Simulation summary

- Rh1 Ru1 Ti1 Tl1 (F4̄3m), in the TiRuRhAl lattice: PBEsol electronic density of states near the Fermi level (within about 0.2 eV) 0.153 states/eV per atom, average electron speed at the Fermi level 3.882 10⁵ m/s, isotropic shear modulus μ (Hill approximation) 113.6 GPa, Young's modulus (Voigt–Reuss–Hill average) 309.3 GPa, C11 471.3 GPa, C12 320.3 GPa
- Fe2 Nb1 Zr3 (P4/mmm): r2SCAN volume per atom 17.3 Å^3/atom
- Rb2PdF3Cl (Amm2): r2SCAN (remark: doubtful) average electron effective mass 2.12 m_0
- TaCo5Zn4 (P4/mmm): PBEsol lowest zone-centre optic mode frequency (negative when imaginary) 73.43 1/cm
- Hf2 O8 Ti1 V1 (C222), in the TiHf₂NbO₈ lattice: SOGGA11 total magnetic moment per atom 0.08 μB/atom
- Al1 In1 O5 Sc2 (P3m1): rev-vdW-DF2 reflectivity R(λ = 589 nm) 9.919 %, n at 589 nm 1.511, absorption index k at 589 nm 0.636, n at 193 nm 2.058, absorption index k at 193 nm 1.450
- Hf1 Li2 Na2 O2 S2 (C2/m): HSE06 theoretical Eg^dir 2.983 eV
- Ca1 Ge1 Pd2 Si1 (P4/nmm): r²SCAN+rVV10 electronic density of states near the Fermi level (within about 0.2 eV) 0.424 states/eV per atom
- C1 Hf4 N1 (I4₁md): HSE06 (remark: doubtful: it includes the strain energy of another functional's geometry) formation energy -1.01 eV atom⁻¹
- L10 AuCu, -4.5% (100) biaxial strain: HSE06 theoretical Eg 0.00 eV
- C₁₈H₂₂As₂O₄ (P1̄): LDA theoretical Eg^dir 2.792 eV
- Al6 Co2 Cu3 Ni1 (Pm), +4.5% uniaxial deformation along [001], cell otherwise fixed: r2SCAN electronic density of states near the Fermi level (within about 0.4 eV) 0.375 states/eV per atom, strain energy 20.89 meV/atom, tension-positive uniaxial stress 11.70 GPa
- S8 Ti1 V1 Zr2 (P3̄m1), at 2 GPa: LDA (VWN)+U total magnetic moment per atom 0.09 μB/atom
- TaCo2B4 (Immm): HSE06 volume per atom 8.2 Å^3/atom
- Lu1 Mg2 O6 Sb1 (C2/m): PBE0 theoretical Eg 4.98 eV
- Al1 Nb2 O8 V1 (Cm), ferromagnetic: PBEsol+U total magnetic moment per atom 0.17 μB/atom
- Al6 Ti1 (C2/m): PBEsol elastic Debye temperature θD 403.8 K
- Cr1 Mo1 O6 Sr1 (Cm): MACE-MPA-0 (machine-learned potential) (remark: without LO-TO splitting) highest Γ-point phonon frequency 893 1/cm
- Cr1 F6 Mn1 (R3̄): r²SCAN+rVV10 formation energy -2.95 eV atom⁻¹
- Au1 Ba2 N1 (Cmcm), +1% (001) biaxial strain: PBEsol strain energy 0.808 meV/atom, avg. in-plane stress (+ = tension) 0.584 GPa
- Cd2 Hg1 Se3 (P3m1), in the Cd₂HgS₃ lattice: PBEsol (remark: doubtful: the gap is so narrow that the bands may be crossed or inverted) theoretical Eg 0.04 eV
- Ga2 Nb1 V2 (P4/mbm): PET-OMat-S (machine-learned potential) formation energy -0.17 eV atom⁻¹
- Mo3Re5 (P4/mmm): MVS electronic density of states near the Fermi level (within about 0.2 eV) 0.819 states/eV per atom
- copper cadmium germanium sulfide (Pmn2₁), at 12 GPa: rSCAN theoretical Eg^dir 1.346 eV [experimental value: Cu2CdGeS4 (orthorhombic wurtzite-like, Pmn21) at ambient pressure: band gap = 2.05 eV (quoted from earlier experiment)]
- ordered VWS₃.₅Te₀.₅ (P3m1), in the Nb₂W₂S₇Te lattice: PBEsol+DMFT maximum PM-phase persistent d-shell moment 0.632 μ_B, largest instantaneous d-shell moment m_inst 1.906 μ_B, mass enhancement factor 1.565
- Ca1 Ga4 La1 (F4̄3m): mBEEF electronic density of states near the Fermi level (within about 0.2 eV) 0.534 states/eV per atom
- CrB-type manganese monoboride, +1% (001) biaxial strain: PBEsol electronic density of states near the Fermi level (within about 0.2 eV) 0.592 states/eV per atom, average electron speed at the Fermi level 2.768 10⁵ m/s, spin polarization around the Fermi energy 16.49 %, highest spin moment of any atom 1.636 μ_B, strain energy 2.502 meV/atom, avg. in-plane stress (+ = tension) 5.129 GPa
- Cd1 Cu4 Sn1 (C2/m): PBEsol electronic density of states near the Fermi level (within about 0.2 eV) 0.263 states/eV per atom
- ordered HgS₀.₂₅Te₀.₇₅ (P4̄3m): PET-OMat-S (machine-learned potential) volume per atom 34.3 Å^3/atom
- VMo2PtTe8 (P2/m): LDA (remark: doubtful: it includes the strain energy of another functional's geometry) formation energy -0.14 eV atom⁻¹
- WRu2Ga (P4/mmm): rSCAN (remark: doubtful: it includes the strain energy of another functional's geometry) formation energy -0.23 eV atom⁻¹
- osmium tetraphosphide (C222₁): MACE-MPA-0 (machine-learned potential) lowest zone-centre optic mode frequency (negative when imaginary) 114.3 1/cm